formula	symmetry	functional	remark	result	experiment
Cr2AlC MAX phase	P63/mmc	BLYP	-	longitudinal sound velocity 7.71 km s⁻¹; transverse sound velocity 4.71 km s⁻¹; T$_{Debye}$ 684 K	longitudinal speed of sound 7550 m/s (211 MAX phase), transverse speed of sound 4770 m/s (211 MAX phase), Debye temperature 673 K (211 MAX phase, calorimetric)
clausthalite (lead selenide)	-	vdW-DF-cx	without LO-TO splitting	top zone-centre optical mode 56 cm^-1	zone-centre TO phonon 44 cm⁻¹ (300 K)
lanthanum cobalt germanide (LaCoGe$_{3}$)	I4mm, #107	revTPSS	-	longitudinal sound velocity 5.02 km s⁻¹; transverse sound velocity 2.88 km s⁻¹; T$_{Debye}$ 362 K	-
intermetallic PrNi$_{5}$	P6/mmm, #191	DFT-r2SCAN	-	mean atomic volume 14 Å³/atom	volume 14.12 Å³/atom (diffraction)
potassium red bronze (KMo$_{3}$O$_{9}$)	-	r2SCAN+rVV10	-	mean atomic volume 13 Å³/atom	volume 13.59 Å³/atom (diffraction)
NaVSi$_{2}$O$_{6}$	C2/c, #15	MS2	-	E$_{form}$ -2.7 eV atom⁻¹	-
K2Hg3Sn2S8	Aea2	HSE06, corrected for spin-orbit coupling	-	calculated minimum direct band gap 2.91 eV	-
zircon-type yttrium orthovanadate	-	DFT-r2SCAN	the highest polar mode's	TO(Γ) frequency 822 cm^-1	-